DFT results

Task: estimate the LDA result for HfSn2 (Cmcm, No. 63).
Answer: atomic volume 21.7 A^3/atom

Task: estimate the r2SCAN result for Mg2Cd2STe3 (Cm, No. 8) (biaxially strained by -2.4% in the (001) plane).
Answer: atomic volume 30.9 A^3/atom

Q: What does PET-OMat-S (machine-learned potential) give for Mg2YNi2 (I4/mmm, No. 139)?
A: The atomic volume is 18.3 A^3/atom.

Q: What does PBEsol give for SnHgS2 (P3m1, No. 156) (+1% strain applied along the [11-20] axis) (remark: doubtful: it relaxed to a cell whose proportions differ from the given one's by over 8%)?
A: The atomic volume is 26.5 A^3/atom.

Q: What does PBEsol give for LaYCuZn (F-43m, No. 216)?
A: The atomic volume is 22.7 A^3/atom.

Q: What does BEEF-vdW give for CaLaIn4 (Imm2, No. 44) (-1% strain applied along the [100] axis)?
A: The atomic volume is 29.0 A^3/atom.

Task: estimate the PBEsol result for ThSi2-type YSi2 (I41/amd) (+1% biaxial strain in the (001) plane).
Answer: atomic volume 18.8 A^3/atom
Experimentally, unstrained YSi2 (P6/mmm) has a volume of 17.53 Å³/atom (diffraction).

Q: What does r2SCAN give for cubic Laves phase TiCr2 (+0.5% strain applied along the [111] axis)?
A: The atomic volume is 13.3 A^3/atom.
When unstrained TiCr2 (P63/mmc) is measured, the volume is 14.05 Å³/atom (diffraction).

Q: What does rVV10 give for L12 CrPd3 (remark: not the ground state)?
A: The atomic volume is 15.2 A^3/atom.

Task: estimate the PET-MAD-S 1.6 (machine-learned potential) result for CuAgHgSnS4 (I-4) (+2.25% biaxial strain in the (001) plane).
Answer: atomic volume 23.2 A^3/atom

Q: What does PBEsol+SOC give for HfPdGa (P-6m2)?
A: The atomic volume is 16.5 A^3/atom.
As measured, HfPdGa (P-62c) has a volume of 16.99 Å³/atom (293 K, diffraction).

Q: What does BLYP+D3(BJ) give for MgZn2O3 (I4/mmm) (at 1.5 GPa)?
A: The atomic volume is 9.7 A^3/atom.

Q: What does MACE-MPA-0 (machine-learned potential) give for Ga5Al3N7Sb (P3m1, No. 156)?
A: The atomic volume is 12.9 A^3/atom.

Task: estimate the PBEsol result for Na2YBiTe4 (P2/m, No. 10) (biaxially strained by -2% in the (100) plane).
Answer: atomic volume 30.7 A^3/atom

Q: What does MACE-MPA-0 (machine-learned potential) give for CrNi5 (P-62m, No. 189)?
A: The atomic volume is 11.0 A^3/atom.

Q: What does PET-OMat-S (machine-learned potential) give for Ga2AlAsSb2 (P3m1, No. 156) (+0.75% strain applied along the [0001] axis)?
A: The atomic volume is 28.2 A^3/atom.